DFT results

HSE12 gives MnCu<sub>5</sub>Al in P4/mmm, no. 123 (remark: not the ground state) a volume of 14.2 Å³ per atom. AM05 gives FePb in P6/mmm, no. 191 (parallel spins) a density of electronic states g(E) within roughly 0.2 eV on either side of the Fermi level of 0.813 states/eV per atom, a DOS spin polarization near E<sub>F</sub> of -24.09 % and a highest spin moment of any atom of 2.218 μ_B. r2SCAN predicts that Ca3Cu2O4Cl2 in I4/mmm (+2% biaxial strain in the (100) plane, other dimensions held) has a mean distance to the closest neighbouring atom of 2.243 angstrom, a shortest center-to-vertex distance in the O coordination polyhedron of 1.925 angstrom and a maximum distance from O to its first-shell neighbors of 1.963 angstrom. MACE-MPA-0 (machine-learned potential) predicts that Hf2TiRu in P4/mmm (-1.5% biaxial strain in the (001) plane) has a volume of 18.1 Å³ per atom. SevenNet-l3i5 (machine-learned potential) predicts that Ag<sub>8</sub>In<sub>2</sub>SnPbSb<sub>4</sub> in Cmmm, no. 65 has a volume of 23.6 Å³ per atom. rVV10 gives C<sub>14</sub>H<sub>24</sub>N<sub>2</sub>NiO<sub>15</sub>P<sub>4</sub> in C2/c, no. 15 (remark: doubtful) a maximum distance from O to its first-shell neighbors of 1.734 angstrom. evGW@r2SCAN predicts that RbHg<sub>2</sub>ScTe<sub>4</sub> in I222, no. 23 has a calculated E<sub>g</sub>^dir of 3.340 eV. PBEsol gives Sc5Co4In in P4/mmm a formation enthalpy of -0.39 eV per atom. PBEsol predicts that a two-dimensional structure of AsSbSeTe<sub>2</sub> has a mean in-plane stiffness (2D Young's modulus) of 58.07 N/m. MACE-MPA-0+D3(BJ) (machine-learned potential) gives MgZnGeO<sub>4</sub> in Cm, no. 8 a formation enthalpy of -2.03 eV per atom. r2SCAN gives Ru<sub>6</sub>CoSi<sub>7</sub> in P4/mmm, no. 123 a frequency of the lowest Γ-point optical mode (negative values denote imaginary frequencies) of 50.88 1/cm. PBEsol predicts that Hf<sub>4</sub>Mn in Ibam, no. 72 (+1% equibiaxial strain in (001)) has a density of electronic states g(E) within roughly 0.2 eV on either side of the Fermi level of 1.195 states/eV per atom, a DOS spin polarization near E<sub>F</sub> of -4.61 %, a highest spin moment of any atom of 0.834 μ_B, an energy difference ΔE with respect to the unstrained lattice of 1.999 meV/atom and an average in-plane stress (tensile positive) of 1.619 GPa. r2SCAN gives anti-K2NiF4-type K<sub>4</sub>OBr<sub>2</sub> (uniaxial strain ∥ [110]: +2%) an avg. transverse strain ε<sub>T</sub> of -0.553 %. HSE06+D3(BJ) gives ZrS<sub>2</sub> in R-3m, no. 166 a calculated E<sub>g</sub> of 1.57 eV. Measurements on ZrS2 (1T, P-3m1) find a band gap of 1.68 eV. PET-OMAD-S (machine-learned potential) gives LiNbOsSn in F-43m, no. 216 a Hill shear modulus of 63.29 GPa, a Hill Young's modulus E<sub>H</sub> of 168.6 GPa, a C11 of 218.9 GPa, a C12 of 141.3 GPa, a C44 of 87.84 GPa and a Poisson's ratio (Hill) of 0.332. HSE06 gives MoN in Pm-3m a calculated E<sub>g</sub> of 0.00 eV. Experiment gives MoN (hexagonal, ordered, P63mc) a band gap of 0 eV (a metal, no gap). HSE06 gives Cs<sub>2</sub>RbBiF<sub>6</sub> in Fm-3m, no. 225 a volume of 24.2 Å³ per atom. As measured, it has a volume of 22.96 Å³/atom (diffraction). HSE06+BSE predicts that CH<sub>4</sub>N<sub>2</sub>Se in Pmc2<sub>1</sub>, no. 26 (external pressure of 2 GPa) has an electron–hole binding energy of the lowest direct excitonic state of 0.803 eV and a refractive index at 589 nm including excitonic effects of 2.123. PET-OMat-S (machine-learned potential) gives Co<sub>2</sub>Cu<sub>4</sub>Al in R3m, no. 160 a volume of 11.9 Å³ per atom. r2SCAN gives Ga<sub>2</sub>Al<sub>3</sub>AsSb<sub>4</sub> in Cm, no. 8 (uniaxial strain ∥ [010]: +2%) a volume of 28.2 Å³ per atom. HSEsol predicts that Ta<sub>2</sub>TiSiC<sub>4</sub> in P3m1, no. 156 (ordered, space group P3m1, 40% unlike pairs) has a density of electronic states g(E) within roughly 0.4 eV on either side of the Fermi level of 0.310 states/eV per atom. r2SCAN predicts that HfSn<sub>3</sub>O<sub>8</sub> in C2/m, no. 12 has a hole effective mass (harmonic mean over directions) of 1.558 m_e. TASK gives F in Fmmm, no. 69 (external pressure of 6 GPa) an electron band mass of 1.50 m_e. PET-MAD-S 1.6 (machine-learned potential) gives TiPt<sub>4</sub>SSe<sub>9</sub> in P3m1, no. 156 (remark: doubtful: it includes the strain energy of another functional's geometry) a formation enthalpy of -0.64 eV per atom. N12 predicts that BaMgPb in P4/nmm, no. 129 has a C33 of 39.39 GPa, a C44 of 12.03 GPa, a Poisson's ratio (Hill) of 0.240, a longitudinal sound speed in the polycrystalline material of 2.882 km s⁻¹, a polycrystalline transverse sound velocity of 1.686 km s⁻¹ and a Θ<sub>D</sub> (elastic) of 171.9 K. HLE17 predicts that cubic LaCoO3 in Pm-3m has a spectral reflectance at 589 nm of 35.04 %, a n at 589 nm of 1.611, an imaginary refractive index (589 nm) of 1.761, a n at 193 nm of 1.671 and an imaginary refractive index (193 nm) of 0.929. WC predicts that YbPt in Pm-3m, no. 221 (ε<sub>biax</sub> = +2.4% in the (111) plane, all other strains zero) has an average Fermi velocity of 0.326 10⁵ m/s. PET-OMAD-S (machine-learned potential) gives InGa<sub>3</sub>Al<sub>3</sub>P<sub>7</sub> in R3m, no. 160 a formation enthalpy of -0.43 eV per atom. r2SCAN gives Mn<sub>4</sub>Fe<sub>2</sub>PbAs in P-4m2, no. 115 (remark: doubtful: it includes the strain energy of another functional's geometry) a formation enthalpy of 0.36 eV per atom. r2SCAN+D3(BJ) predicts that C<sub>2</sub>H<sub>6</sub>N<sub>10</sub>S<sub>2</sub> in P-1, no. 2 has a calculated E<sub>g</sub> of 2.50 eV. rev-vdW-DF2 predicts that Li2RhGa in F-43m (-2.4% biaxial strain in the (001) plane) has a frequency of the lowest Γ-point optical mode (negative values denote imaginary frequencies) of 182.3 1/cm. MS-B86bl gives Co<sub>5</sub>Pd<sub>4</sub>Ni in P3m1, no. 156 a density of electronic states g(E) within roughly 0.2 eV on either side of the Fermi level of 0.838 states/eV per atom, a DOS spin polarization near E<sub>F</sub> of -63.06 % and a highest spin moment of any atom of 2.071 μ_B.